First-principles data

Crystal, Space group, Case, Method, Calculated band gap E_g [eV], experiment
wurtzite ZnTe, P6₃mc, ε_biax = +3% in the (11-20) plane, DFT (PBEsol), 0.86, "ZnTe (P63mc): band gap = 2.3 eV (nanostructure, micro-photoluminescence of single nanowires at room temperature)"
Lu₂Si₂O₇, C2/m, ε_biax = -1.5% in the (100) plane, DD-RSH-CAM+SOC, 8.62, "unstrained Lu2Si2O7 (C2/m): optical gap = 7.15 eV (10 K, exciton peak in synchrotron VUV luminescence excitation)"
HfTiSb, P4/nmm, -, HSE06 hybrid DFT, 0.00, -
ScGa₂AlN₄, Amm2, -0.75% [100] uniaxial strain, HSE06 hybrid DFT, 3.68, -
K2AuAgS2, C2/m, -, DFT (PBEsol), 1.43, -
Mg₂LuAs₂, P-3m1, -, DFT (PBEsol), 0.00, -
CdZn₂S₂Se, R3m, -, HSE06 hybrid DFT, 1.77, -
BaCa5Ga2O2, I4/mmm, -, HSE06 hybrid DFT, 0.00, -
ordered In₀.₇₅Al₀.₂₅As, P3m1, -, HSE06 hybrid DFT, 0.82, -
HfSn₂S₆, P-31m, -, DFT-LDA, 0.46, -
cubic perovskite YAlO3, Pm-3m, -, PBE0, 5.13, -
CaYGaSi, Amm2, -, DFT-LDA, 0.00, -